DFT results

At the HSE06@PBE level, a sheet of InTe [P63/mmc] (2 layers) shows an E_vac − E_CBM of 3.9 eV.
At the PBEsol level, a two-dimensional (2D) nanosheet of Si5GeP6 (remark: doubtful: it includes the strain energy of another functional's geometry) shows an enthalpy of formation of -0.1 eV/atom.
Experiment gives VNi2Sn (Fm-3m) a volume of 13.74 Å³/atom (diffraction). At the MACE-MPA-0 (machine-learned potential) level, Heusler VNi2Sn [Fm-3m] shows a volume per atom of 14 Å³ per atom.
According to PBEsol, Li2AgF6 [P42/mnm] has a volume per atom of 11 Å³ per atom.
According to HSE06@PBE, a thin (110)-oriented layer of barium sulphide (thickness ~11 Å, Ca replacing the outermost Ba atoms) has an E_vac − E_CBM of 2.7 eV.
At the r²SCAN level, CsAgO [I4/mmm] shows a calculated maximum bandgap in the neighbourhood of the Fermi energy of 1.853 eV and a calculated energy of the lowest unoccupied state relative to the highest occupied state of 1.853 eV.
At the r²SCAN level, a neutral H interstitial defect (H_i) in YSc2Ga2N5 [R-3m] (supercell size: 30 atoms) shows a calculated maximum bandgap in the neighbourhood of the Fermi energy of 1.440 eV and a calculated energy of the lowest unoccupied state relative to the highest occupied state of 0.000 eV.
At the PBE level, the (11-20) surface of In2GaAs3 [P3m1] (6.4 Å film) shows a calculated minimum vertical band gap of 0.845 eV.
In the lab, GaS (P63/mmc) shows a volume of 21.57 Å³/atom (diffraction). According to LDA, gallium(II) sulfide [R3m] has a volume per atom of 21 Å³ per atom.
At the LDA level, ordered Si0.5Ge0.5O2 [P63mc] shows a volume per atom of 19 Å³ per atom.
At the r²SCAN level, the (110) surface of L10 MnGa [P4/mmm] (3.8 Å film) shows a work function Φ of 4.4 eV.
According to PET-OMat-S+D3(BJ) (machine-learned potential), Hf2ZrS3Se3 [P3m1] has a bulk modulus B_0 of 41 GPa.
At the PBE level, TiIn3O6 [R3] shows a volume per atom of 13 Å³ per atom.
At the PBEsol level, palladium ditelluride(111) surface [Pa-3] (t_film = 3.8 Å) shows a surface energy per unit area of 0.6 J/m^2.
When PbTe (Fm-3m) is measured, the formation enthalpy is -70.3 kJ/mol. According to PBEsol, B1 lead(II) telluride has an enthalpy of formation of -0.5 eV/atom.
According to PBE, TiTa(100) surface [Cmmm] (t_film = 9.7 Å) has a work function Φ of 3.5 eV.
At the PBEsol level, ordered PbS0.5Se0.5(11-20) surface [P3m1] (t_film = 8.4 Å) shows an E_vac − E_CBM of 3.7 eV.
At the mBJ level, a neutral Ge vacancy (VGe) in ordered Ge1.5Si1.5N4 [R3] (supercell size: 28 atoms) shows a total magnetization of the cell of 4 μ_B and a maximum local spin moment of 0.589 μ_B.
At the PBE level, Mg2Cd4ZnHgTe8 [Imm2] shows an enthalpy of formation of -0.5 eV/atom.
According to PBEsol, TiNiSi4 [R-3m] has a density of states within about 0.4 eV of the Fermi energy of 0.344 states/eV per atom.
At the MACE-MPA-0 (machine-learned potential) level, Cs2Pb2Cl3I2Br [Pmmm] shows an enthalpy of formation of -1.4 eV/atom.
At the PBEsol level, As substituting for Sn (next to 1 Si and 3 Sn) in SnSi2 [C2/m] (25% As) shows a density of states within about 0.4 eV of the Fermi energy of 0.279 states/eV per atom.
According to PET-OMat-S (machine-learned potential), the (0001) surface of Rb3Bi [P63/mmc] (5.8 Å film) has a surface energy per unit area of 0.1 J/m^2.
Experiment gives AuCu3 (Pm-3m) a volume of 13.08 Å³/atom (diffraction). At the PET-OMat-S (machine-learned potential) level, AuCu3 [R-3m] shows a volume per atom of 14 Å³ per atom.
According to PBEsol, Ga3NO3(0001) surface [P63/m] (t_film = 7.8 Å) has a surface energy per unit area of 1.2 J/m^2.
At the r²SCAN level, ordered W0.5Mo0.5Te2 [Pmn21] (remark: doubtful: it includes the strain energy of another functional's geometry) shows an enthalpy of formation of -0.2 eV/atom.
At the WC level, LaSnPb2 [P4/mmm] (remark: doubtful: the average over energy may be far from the value at the Fermi level itself, and can even change the other way) shows a density of states within about 0.4 eV of the Fermi energy of 0.621 states/eV per atom.
At the PET-OMat-S (machine-learned potential) level, the (100) surface of SrBiO2Cl [Cmcm] (11.4 Å film) shows a surface energy per unit area of 0.8 J/m^2.
According to PBE, Ti3AlC [Pm-3m] has a density of states within about 0.4 eV of the Fermi energy of 0.637 states/eV per atom.
At the AM05 level, Li3LaCSe [P3m1] shows a CBM effective mass of 0.72 m₀.
In experiments on CdF2 (Fm-3m), a = 5.393 Å (fluorite, 298 K) and the density is 6.33 g/cm³ (298 K). According to PBE, cubic cadmium(II) fluoride has a unit-cell edge length a of 5.489 Å, a theoretical density of 6.042 g/cm3, an average nearest-neighbour interatomic distance of 2.377 Å and a shortest interatomic distance d_min of 2.377 Å.
According to r²SCAN, the (11-20) surface of NiAs-type CrTe [P63/mmc] (4.0 Å film) has a density of states within about 0.4 eV of the Fermi energy of 0.558 states/eV per atom, a spin polarization P close to the Fermi level of 98.54 % and a maximum local spin moment of 3.686 μ_B.